Q: What does DFT (LDA) give for Ta (Im-3m)?
A: The average DOS within approximately ±0.2 eV of the Fermi level is 1.383 states/eV per atom and the avg. Fermi velocity v<sub>F</sub> is 5.884 10⁵ m/s.

Task: estimate the DFT-PBE result for FePd (R-3m) (-3% biaxial strain in the (0001) plane, other dimensions held).
Answer: average DOS within approximately ±0.2 eV of the Fermi level 0.709 states/eV per atom, avg. Fermi velocity v<sub>F</sub> 4.465 10⁵ m/s, near-E<sub>F</sub> spin polarization -58.82 % and max. atomic spin moment m<sub>s</sub> 2.829 Bohr magnetons
When unstrained FePd (CuAuI type, P4/mmm) is measured, the ordered moment is 2.85 μB (for Fe).

Q: What does vdW-DF-C09 give for ordered Ge<sub>0.5</sub>Sn<sub>0.5</sub>S<sub>0.5</sub>Te<sub>0.5</sub> (P4/mmm)?
A: The average volume per atom is 26.3 Å³ per atom.

Task: estimate the DFT-PBEsol result for Be<sub>12</sub>Ta (I4/mmm).
Answer: average DOS within approximately ±0.4 eV of the Fermi level 0.191 states/eV per atom

Task: estimate the DFT (r2SCAN) result for C15 NaPt<sub>2</sub> (Fd-3m).
Answer: average volume per atom 17.6 Å³ per atom
In experiments on it, the volume is 17.45 Å³/atom (diffraction).

Q: What does DFT-PBEsol give for rock-salt LaP (+1.5% biaxial strain in the (001) plane)?
A: The mass density is 5.142 g/cm³, the average nearest-neighbor distance is 2.977 angstrom, the shortest La–X distance (X in the first shell) is 2.977 angstrom, the longest La bond length in the first coordination shell is 3.035 angstrom and the out-of-plane strain ε<sub>⊥</sub> for the (001) orientation is -0.439 %.
In experiments on unstrained LaP (Fm-3m), the density is 5.22 g/cm³.

Task: estimate the DFT-PBEsol result for a sheet of Ni2PClBr2 (+1.5% uniaxial strain in its plane, at right angles to a shortest lattice vector).
Answer: unit-cell parameter a 3.448 angstrom, lattice constant b 4.721 angstrom, average nearest-neighbor distance 2.319 angstrom, separation of the outermost nuclei along the surface normal 5.176 angstrom, shortest Br–X distance (X in the first shell) 2.376 angstrom and longest Br bond length in the first coordination shell 2.401 angstrom

Task: estimate the PET-MAD-S 1.6 (machine-learned potential) result for ordered AlAs<sub>0.5</sub>Sb<sub>0.5</sub> (P3m1) (remark: without LO-TO splitting).
Answer: highest-frequency Γ mode without LO–TO splitting 351 cm^-1

Task: estimate the DFT-PBE result for Cs (Fm-3m).
Answer: average volume per atom 117.9 Å³ per atom
As measured, Cs (Im-3m) has a volume of 110.45 Å³/atom (5 K, diffraction).

Task: estimate the AM05 result for ordered Sc<sub>0.5</sub>Ga<sub>0.5</sub>N (R-3m).
Answer: bulk modulus B<sub>0</sub> 213 GPa

Q: What does PET-OMat-S (machine-learned potential) give for ordered Ta<sub>0.5</sub>Nb<sub>0.5</sub>Re (C2/m)?
A: The lowest zone-centre optic mode frequency (negative when imaginary) is 76.06 cm^-1.

Task: estimate the DFT-PBE result for CdPbTe<sub>2</sub> (C2/m).
Answer: formation energy -0.33 eV per atom